{"formula": "C19H14F6N2", "sg": "No. 2", "case": "P = 1 GPa", "xc": "r²SCAN+D3(BJ)", "cell volume per atom [Å³/atom]": 9, "expt.": "C19H14F6N2 (P-1) at ambient pressure: volume 10.38 Å³/atom (90 K, diffraction)"}